DFT results

Task: estimate the HSE06@PBE result for Ga3AlPAs3 in Amm2 (+1.6% uniaxial strain along [010], other dimensions held).
Answer: calculated bandgap energy 1.28 eV

Q: What does r2SCAN+rVV10 give for Mg4VN4 in P-43m ((001) biaxial strain, ε∥ = +2.4%, ε⊥ = 0)?
A: The total magnetic moment per atom is 0.11 μB per atom.

Task: estimate the RPBE result for B2NP in P-4m2.
Answer: minimum optical phonon frequency ω_min at the Γ point (imaginary modes negative) 413.3 cm-1

Q: What does PET-OMat-S+D3(BJ) (machine-learned potential) give for nickel hexathiohypodiphosphate in C2/m (ε_biax = +3% in the (001) plane)?
A: The strain energy per atom is 15.73 meV/atom and the avg. in-plane stress (+ = tension) is 4.607 GPa.

Q: What does GFN1-xTB (tight binding) give for carborundum in Imm2?
A: The mean atomic volume is 12.1 Å3/atom.
In experiments on SiC (R3m), the volume is 10.33 Å³/atom (diffraction).

Q: What does DFT (PBE) give for RuB4 in Pnnm (-2.4% uniaxial strain along [100])?
A: The cell parameter a is 4.643 Å, the lattice constant b is 5.557 Å, the c-axis length is 3.170 Å, the D_calc is 5.860 g/cm³, the mean nearest-neighbour distance is 1.798 Å and the distance from boron to the closest atom in its first coordination shell is 1.722 Å.

Task: estimate the DFT-LDA result for sodium metagermanate in Cmc2_1.
Answer: electron band mass 0.41 m_e

Q: What does rSCAN give for layered lithium cobalt dioxide in R-3m?
A: The mean atomic volume is 7.9 Å3/atom.
Experiment gives it a volume of 8.04 Å³/atom (298 K, diffraction).

Task: estimate the HSE06@PBE result for Na5LiS6 in Amm2.
Answer: calculated bandgap energy 1.74 eV

Q: What does PBE+D3(BJ) give for lithium magnesium germanate in C2/m?
A: The ΔHf is -2.17 eV per atom.

Q: What does PBE+D3(BJ) give for SrMg2Bi2 in P-3m1?
A: The hole effective mass mh* harmonically averaged over directions is 0.097 m_e.

Q: What does DFT (r2SCAN) give for rock-salt silver monobromide (starting from the P21/m structure)?
A: The mean atomic volume is 24.2 Å3/atom.
Experimentally, it has a volume of 24.07 Å³/atom (diffraction).

Task: estimate the DFT (PBEsol) result for InScN2 in P-4m2 (-0.5% biaxial strain in the (001) plane).
Answer: minimum optical phonon frequency ω_min at the Γ point (imaginary modes negative) 157.9 cm-1 and direction-averaged optical dielectric constant 6.874

Q: What does PBE0@PBE give for NaNbSe2 in P6_3/mmc?
A: The calculated direct gap Eg,dir is 2.341 eV.

Task: estimate the DFT (PBE) result for SnSiGe2 in P-4m2.
Answer: ΔHf 0.07 eV per atom

Q: What does optB86b-vdW+U give for MnTi2O4 in Fd-3m?
A: The total magnetic moment per atom is 0.43 μB per atom.